First-principles data

KSmS2 in R-3m, rhombohedral
functional: r²SCAN+rVV10
density: 3.95 g/cm³
energy above competing phases: -178 meV/atom

BaPr2NiO5 in Immm, orthorhombic
functional: r²SCAN
shear modulus: 60 GPa
Young's modulus: 155 GPa

PbTaO4 in C2/c, monoclinic
functional: r²SCAN+rVV10
theoretical band gap: 2.20 eV

ThAsTe in I4/mmm
functional: GGA-PBE
net magnetic moment: 0.00 μB per atom

Cs2CuGaCl6 in R3m, rhombohedral
functional: r²SCAN+rVV10
formation energy: -1.67 eV per atom

LiMn2RhN in P4/mmm, tetragonal
functional: r²SCAN
density: 6.76 g/cm³
cohesive energy: 4.11 eV/atom
states at Fermi level: 0.217 per eV per atom

Li2YBS4 in I-42m, tetragonal
functional: r²SCAN
volume: 16.8 Å³ per atom

K5Mo3Re8O31 in Amm2, orthorhombic
functional: r²SCAN
density: 7.10 g/cm³
energy above competing phases: 58 meV/atom
cohesive energy: 5.53 eV/atom
states at Fermi level: 0.25 per eV per atom

Na2Mn5Cl12 in P2/m, monoclinic
functional: r²SCAN+U+rVV10
volume: 23.5 Å³ per atom

Ca3BN3 in P4/mmm, tetragonal
functional: r²SCAN
formation energy: -1.28 eV per atom

Ca3InSb3 in Pnma, orthorhombic
functional: r²SCAN+rVV10
formation energy: -1.00 eV per atom

MnPt5P in P4/mmm, tetragonal
functional: r²SCAN
net magnetic moment: 0.67 μB per atom
observed: saturation moment per atom = 0.6414 μB (layered tetragonal, single crystal, in a saturating field, 2 K, magnetisation)

Co2Ga2Se2S3 in P-3m1
functional: r²SCAN
spin polarisation of a current along its best direction: 0.0 %
largest altermagnetic splitting: 0.00 eV
mean altermagnetic splitting: 0.000 eV

Na2NiN in P-3m1, double counting: fixed, kelvin: 600
functional: PBEsol+DMFT at 600 K with a fixed double counting
magnetic ions' share of the states at the poorer edge of the gap by DMFT, taken as 0 if there is no gap or a wide band sets it: 0.0 %

Mg3NiO4 in Pm-3m, cubic
functional: HSE06+D3
theoretical band gap: 5.15 eV

TlAgSe in P-62m, hexagonal
functional: r²SCAN+rVV10
net magnetic moment: 0.00 μB per atom

CaTiO3 in R-3, rhombohedral
functional: HSE
theoretical least direct gap: 5.43 eV
observed: CaTiO3 (orthorhombic perovskite, Pnma): smallest direct gap = 3.5 eV (Gamma-Gamma, approximate)

MnTiO3-II
functional: HSE
theoretical band gap: 3.15 eV

Tl2BrCl in Pmn2_1, orthorhombic
functional: HSE
theoretical least direct gap: 3.01 eV

Y2Mg7S10 in P-1, triclinic
functional: GGA-PBE
formation energy: -1.60 eV per atom

CsNa2Au3Bi2 in P-3m1, trigonal
functional: r²SCAN+rVV10
density: 8.00 g/cm³
energy above competing phases: 117 meV/atom
cohesive energy: 2.71 eV/atom

CoMn2O6 in P4_2/mnm, tetragonal
functional: r²SCAN
net magnetic moment: 0.00 μB per atom

SrMnO4 in Pnma, orthorhombic
functional: r²SCAN
formation energy: -2.12 eV per atom

EuCdSbH in P4/nmm, tetragonal, U: 5, valence: 2
functional: r²SCAN+U, with Eu²⁺ and U = 5 eV
position of the highest filled 4f level by r2SCAN+U: -1.8 eV
position of the lowest empty 4f level by r2SCAN+U: 8.7 eV